- PtSb2 (space group Pnnm): DFT-r2SCAN volume 23.8 Å³/atom [experimental value: PtSb2 (Pa-3): volume 22.28 Å³/atom (diffraction)]
- ErSbSc (space group P4/nmm): DFT-PBE volume 25.3 Å³/atom
- HgO4W (space group C2/c): r²SCAN+rVV10 volume 13.3 Å³/atom [experimental value: volume 13.47 Å³/atom (295 K, diffraction)]
- Fe2O5P (space group P-1): r²SCAN+U volume 11.2 Å³/atom [experimental value: Fe2O5P (I41/amd): volume 11.08 Å³/atom (293 K, diffraction)]
- MnPdSi (space group P-62m): DFT-PBE volume 14.1 Å³/atom
- Pd2Ga (space group P6/mmm): DFT-r2SCAN volume 15.3 Å³/atom [experimental value: Pd2Ga (Pnma): volume 14.54 Å³/atom (diffraction)]
- Cl2PdS (space group P-1): r²SCAN+rVV10 volume 22.2 Å³/atom
- beta-NOTa (space group P2_1/c): r²SCAN+rVV10 volume 10.6 Å³/atom [experimental value: volume 10.66 Å³/atom (diffraction)]
- Ba2GaNbO6 (space group Fm-3m): r²SCANh volume 13.0 Å³/atom
- Co2F3O (space group P2_1): r²SCAN+U volume 11.0 Å³/atom
- Al2Be3EuO7 (space group Cm): DFT-r2SCAN volume 9.1 Å³/atom
- F6MgSi (space group P312): DFT-r2SCAN volume 10.7 Å³/atom
- B6Mn2Re (space group Cmcm): DFT-PBE volume 8.2 Å³/atom
- calcite-type CNiO3: DFT-r2SCAN volume 8.9 Å³/atom [experimental value: volume 8.98 Å³/atom (diffraction)]
- LaTeI (space group Pmmn): r²SCAN+rVV10 volume 43.0 Å³/atom
- cubic perovskite Cl3CsPb: DFT-r2SCAN volume 36.5 Å³/atom [experimental value: volume 35.22 Å³/atom (diffraction)]
- 1T-Nb2CS2 (space group P-3m1): r²SCAN+rVV10 volume 16.1 Å³/atom [experimental value: volume 15.82 Å³/atom (diffraction)]
- Tl2HgSnSe4 (space group I-42m): r²SCAN+rVV10 volume 27.9 Å³/atom
- SmRh2Sn (space group Fm-3m): DFT-PBE volume 19.1 Å³/atom
- K3SbSe4 (space group R3c): DFT-r2SCAN volume 32.7 Å³/atom [experimental value: volume 31.74 Å³/atom (diffraction)]
- BiMn3Sb2 (space group Cmcm): DFT-r2SCAN volume 22.6 Å³/atom
- FeNbBr6 (space group C2/m): r²SCAN+U volume 31.6 Å³/atom
- Cl5Cs3Tl2 (space group P-1): r²SCAN+rVV10 volume 31.8 Å³/atom
- BaClInO2 (space group P-6m2): DFT-r2SCAN volume 23.1 Å³/atom